## rhombohedral PdAlO2 (R-3m)
r2SCAN, from the optical spectrum results
free-carrier plasma energy: 4.05 eV

## rhombohedral MgWC2 (R-3m)
r2SCAN, from the optical spectrum results
free-carrier plasma energy: 4.13 eV

## orthorhombic Ca3La2C10 (Immm)
r2SCAN, from the optical spectrum results
free-carrier plasma energy: 3.77 eV

## Ca2Al3Hf18N23 (R3m), wavelength: 800, thickness: 10
r2SCAN, from the optical spectrum results
free-carrier plasma energy: 5.29 eV

## hexagonal HfN (P63/mmc), wavelength: 633, thickness: 10
PBEsol, from the optical spectrum results
free-carrier plasma energy: 4.35 eV
expt.: HfN (Fm-3m): plasma energy 7.3 eV (film, 295 K, Drude-Lorentz fit to published optical spectra)

## hexagonal ZrN (P63/mmc), wavelength: 800, thickness: 10
PBEsol, from the optical spectrum results
free-carrier plasma energy: 5.20 eV
expt.: ZrN (Fm-3m): plasma energy 7.66 eV (film, 295 K, Drude-Lorentz fit to published optical spectra)

## cubic ZnIn5O8 (F-43m)
r2SCAN+rVV10, from the optical spectrum results
free-carrier plasma energy: 3.07 eV

## Ca8FeGe (P4/nmm), wavelength: 555, thickness: 10
r2SCAN, from the optical spectrum results
free-carrier plasma energy: 1.37 eV

## triclinic K2GeH2 (P-1)
r2SCAN, from the optical spectrum results
free-carrier plasma energy: 2.17 eV

## cubic Sc4CO3 (Pm-3m)
r2SCAN, from the optical spectrum results
free-carrier plasma energy: 5.03 eV

## PrPd2In (Fm-3m)
r2SCAN+rVV10, from the optical spectrum results
free-carrier plasma energy: 5.34 eV

## tetragonal Li2AuSn2 (I41/amd)
r2SCAN, from the optical spectrum results
free-carrier plasma energy: 5.91 eV

## trigonal Ca2YP2 (P-3m1)
r2SCAN, from the optical spectrum results
free-carrier plasma energy: 1.87 eV

## Sr3La2Te10 (I4/mmm)
r2SCAN, from the optical spectrum results
free-carrier plasma energy: 4.93 eV

## Zr4Al5C7 (P63/mmc)
r2SCAN+rVV10, from the optical spectrum results
free-carrier plasma energy: 3.58 eV

## cubic BaMoO3
r2SCAN, from the optical spectrum results
free-carrier plasma energy: 3.17 eV

## orthorhombic Rb3Cu5Se5 (C2221), wavelength: 633, thickness: 10
r2SCAN+rVV10, from the optical spectrum results
free-carrier plasma energy: 2.77 eV

## orthorhombic Mo2C8O2NCl2F2 (Amm2)
r2SCAN, from the optical spectrum results
free-carrier plasma energy: 3.67 eV

## Na4NbO4 (I-42m)
r2SCAN, from the optical spectrum results
free-carrier plasma energy: 2.69 eV

## orthorhombic Li2CaB3 (Cmcm)
r2SCAN, from the optical spectrum results
free-carrier plasma energy: 4.87 eV

## monoclinic In8Sn2O15 (C2/c), wavelength: 633, thickness: 10
r2SCAN, from the optical spectrum results
free-carrier plasma energy: 3.20 eV

## hexagonal Mg2ScS3 (P63/mmc)
r2SCAN+rVV10, from the optical spectrum results
free-carrier plasma energy: 1.72 eV

## Na3C4S (P3m1)
r2SCAN+rVV10, from the optical spectrum results
free-carrier plasma energy: 2.76 eV

## orthorhombic KTe2 (Immm)
r2SCAN, from the optical spectrum results
free-carrier plasma energy: 6.87 eV

## Tb3PS2 (Immm)
r2SCAN, from the optical spectrum results
free-carrier plasma energy: 5.54 eV

## monoclinic Ba5Bi6O18 (C2/m)
r2SCAN, from the optical spectrum results
free-carrier plasma energy: 3.23 eV

## InSnO2 (I4mm)
r2SCAN, from the optical spectrum results
free-carrier plasma energy: 3.03 eV

## rhombohedral Al5SiP4 (R3m)
r2SCAN, from the optical spectrum results
free-carrier plasma energy: 2.71 eV

## RbNaMgSb (P4/nmm)
r2SCAN, from the optical spectrum results
free-carrier plasma energy: 2.14 eV

## monoclinic Li4NbO4 (P2/c), wavelength: 633, thickness: 10
r2SCAN, from the optical spectrum results
free-carrier plasma energy: 1.54 eV

## tetragonal GaSn9 (I-4), wavelength: 633, thickness: 10
r2SCAN, from the optical spectrum results
free-carrier plasma energy: 3.29 eV

## cubic NbMo2Al (Fm-3m)
r2SCAN, from the optical spectrum results
free-carrier plasma energy: 5.40 eV